First-principles data

Formula, Space group, Case, Method, V/N [Å3/atom], measured
BaPt₂Zn₂, "I4/mmm, tetragonal", -, AM05, 20.4, -
laitakarite (Bi4Se3), R-3m, -1.5% uniaxial strain along [1-100], HSE06+D3(BJ), 28.6, unstrained Bi4Se3 (R-3m): volume = 30.08 Å³/atom (diffraction)